Computed values

[DFT-HSE06] SrSiN2 [I-42d, #122], in the SrGeN2 lattice: calculated direct band gap = 4.315 eV [expt.: unstrained SrSiN2 (P21/c): band gap = 4.2 eV (powder, diffuse reflectance)]
[DFT-r2SCAN] CsInW2O8 [P-3m1], -3% biaxial strain in the (10-10) plane, other dimensions held: static ε_r = 5.3
[DFT-r2SCAN] RbKZn2Sb2 [P-3m1, #164]: calculated energy gap = 0.95 eV
[DFT-HSE06] Cs2FeF5 [P4/mmm, #123]: E_form = -2.85 eV/atom